Calculated properties

SnGeTe2 (R3m) by HSEsol → theoretical E$_{g}$ 0.48 eV
Cs$_{2}$Cd$_{3}$Te$_{4}$ (P4$_{2}$/mcm, no. 132) by DFT-HSE06 → theoretical E$_{g}$ 2.08 eV [lab value: Cs2Cd3Te4 (phase not stated): band gap 2.5 eV]
CsAgTe (P6$_{3}$/mmc, no. 194) by DD-RSH-CAM with spin-orbit coupling → theoretical E$_{g}$ 1.77 eV
CuAuWTe$_{4}$ (Ama2, no. 40) by DFT-HSE06 → theoretical E$_{g}$ 0.99 eV
NaCu$_{2}$AsSe$_{4}$ (I$\bar{4}$2m, no. 121) by DFT-HSE06 → theoretical E$_{g}$ 1.22 eV
BeGaAsTe (P3m1) by DD-RSH-CAM with spin-orbit coupling → theoretical E$_{g}$ 1.57 eV
Rb$_{2}$Na$_{2}$Sn$_{2}$Sb$_{2}$BrCl (R3m, no. 160) by DFT-r2SCAN → theoretical E$_{g}$ 1.35 eV
scandium tantalate (P2$_{1}$/c, no. 14) by DD-RSH-CAM with spin-orbit coupling → theoretical E$_{g}$ 5.20 eV
In$_{5}$GaO$_{8}$ (F$\bar{4}$3m, no. 216) by r2SCAN+rVV10 → theoretical E$_{g}$ 0.00 eV
CuCdMnPtO$_{6}$ (Pmmm, no. 47) by DFT-HSE06 → theoretical E$_{g}$ 1.02 eV
Sr4Sb2Se (Cc) by G0W0 with spin-orbit coupling → theoretical E$_{g}$ 2.07 eV
FeCoNi$_{4}$ (C2/m, no. 12) by DFT-r2SCAN → theoretical E$_{g}$ 0.00 eV
Ca$_{2}$PbZr$_{3}$O$_{9}$ (Pnma, no. 62) by DFT-HSE06 → theoretical E$_{g}$ 4.51 eV
Ga2SiTe (I-42d) by HSE06+D3 → theoretical E$_{g}$ 1.38 eV
Sr$_{2}$Se$_{7}$O$_{16}$ (P1, no. 1) by DFT-HSE06 → theoretical E$_{g}$ 4.64 eV
Cd2AsP (Pca21) by DFT-HSE06 → theoretical E$_{g}$ 0.84 eV
Tl$_{4}$GeSe$_{4}$ (P$\bar{4}$2$_{1}$c, no. 114) by DFT-HSE06 → theoretical E$_{g}$ 1.67 eV [lab value: Tl4GeSe4 (monoclinic): band gap 1.6 eV]
platinum(II) iodide (I4/mmm, no. 139) by DFT-r2SCAN → theoretical E$_{g}$ 0.00 eV
zinc-blende cadmium selenide (F$\bar{4}$3m, no. 216), start: HSE06 by GW (G0W0 from HSE06) → theoretical E$_{g}$ 1.97 eV [lab value: band gap 1.7 eV (zincblende, 300 K)]
antifluorite magnesium germanide by DFT-HSE06 → theoretical E$_{g}$ 0.51 eV [lab value: band gap 0.54 eV (antifluorite, 298 K, indirect)]
Li2O (I41/amd) by DFT-r2SCAN → theoretical E$_{g}$ 3.22 eV [lab value: Li2O (Fm-3m): optical gap 6.6 eV (optical absorption)]
CuZn2AlTe4 (I-42m) by DFT-HSE06 → theoretical E$_{g}$ 2.26 eV
TlBa2NbO6 (I4/m) by DFT-HSE06 → theoretical E$_{g}$ 3.64 eV
chalcopyrite InGaP$_{2}$ by DD-r2SCANH with spin-orbit coupling → theoretical E$_{g}$ 2.16 eV [lab value: InGaP2 (phase not stated): band gap 1.8 eV]